Calculations on monoclinic CsNdW2O8 (space group C2/c, monoclinic) with r2SCAN yield a largest principal value of the r2SCAN BTE lattice thermal conductivity tensor at 300 K of 3.38 W m-1 K-1.
Calculations on PdHfO4 (space group Cmmm) with r2SCAN yield a formation enthalpy of -2.05 eV atom⁻¹.
Calculations on cubic LiCuRu4O8 (space group F-43m, cubic) with r2SCAN yield a cell volume per atom of 10.7 Å³/atom.
With r2SCAN, we obtain for triclinic TiSnF6 (space group P1, triclinic) a high-frequency dielectric constant ε_∞ (r2SCAN) of 2.92.
With HSE06, we obtain for hexagonal In3O3(BO3) (space group P6_3/m, hexagonal) a net magnetic moment μ of 0.00 Bohr magnetons per atom.
With r2SCAN, we obtain for cubic LiTiIrSi (space group F-43m, cubic) a cell volume per atom of 13.2 Å³/atom.
With r2SCAN, we obtain for Sc2Ti3Sn3 (space group P63/mcm) a maximum local magnetic moment of 0.54 μB, a magnetisation μ_0M of 0.00 T, an absolute value of the spin polarization at E_F of 0.00 % and an energetic preference for ferromagnetism over the lowest-lying alternative ordering of -9 meV per magnetic atom.
With PBEsol, we obtain for Ca4SiN4 (space group P-43m) a cell volume per atom of 14.0 Å³/atom. As measured, Ca4SiN4 (P21/c) has a volume of 15.05 Å³/atom (293 K, diffraction).